Computed values

Within r²SCAN, YCu₃Te₃ in R3̄, rhombohedral is found to have a theoretical density of 6.58 g/cc, an energy relative to competing phases of 36 meV per atom and an E_coh of 3.84 eV/atom. Experimentally, YCu3Te3 (trigonal, P-3) has a density of 6.4 g/cm³ (pycnometric).

Nb₅VSn₂ in P4̄m2, tetragonal was studied in PBE, where its total magnetic moment per atom equals 0.14 μ_B/atom.

Tb2AuGe6 in Amm2 was studied in PBEsol, where its theoretical density equals 8.78 g/cc and its DOS(E_F) equals 0.27 per eV per atom.

Within PBE, NaTl-type LiCd in Fd3̄m, cubic is found to have a theoretical density of 5.20 g/cc, an energy relative to competing phases of -75 meV per atom, an E_coh of 1.44 eV/atom and a DOS(E_F) of 0.34 per eV per atom.

Within r2SCAN+rVV10, TlCl₃ in C2/m, monoclinic is found to have a K_0 of 15 GPa.

Within PBE, Zr₂Rh₃Sn₃ in P6₃/mcm, hexagonal is found to have a formation energy of -0.59 eV/atom.

Within r2SCAN+rVV10, RbTlCl3 in Fm-3m is found to have a mean atomic volume of 33.3 Å3/atom.

NiTi₂Te₄ in C2/m, monoclinic was studied in PBE, where its total magnetic moment per atom equals 0.00 μ_B/atom.

Within r2SCAN+D4, C₂H₂N₃Cl in Cmc2₁, orthorhombic is found to have a theoretical density of 1.62 g/cc and an energy relative to competing phases of 466 meV per atom.

Within HSE06, Ba2Pd3O4Br2 in I4/mmm is found to have a formation energy of -1.40 eV/atom.

LaRhTe in P6₃mc, hexagonal was studied in r2SCANh, where its calculated band gap E_g equals 0.00 eV.

MnCoSi in P4/nmm, tetragonal was studied in r²SCAN, where its max. atomic moment equals 3.61 μB, its saturation magnetisation μ_0M_s equals 0.00 T, its magnitude of the spin polarization at the Fermi level equals 0.0 % and its magnetic energy difference ΔE = E_other − E_FM (lowest-energy other order) equals -76 meV per magnetic atom. As measured, MnCoSi (Pnma) has an ordered moment of 2.2 μB (powder, for Mn, neutron diffraction).